{"formula": "LaScO₃", "sg": "R3̄c, no. 167", "xc": "LDA", "calculated band gap [eV]": 3.98, "observed": "LaScO3 (Pnma): band gap 6.0 eV (onset of optical conductivity)"}
{"formula": "Na₂BaMgP₂O₈", "sg": "P3̄, no. 147", "xc": "HSE06@PBE", "calculated band gap [eV]": 6.80}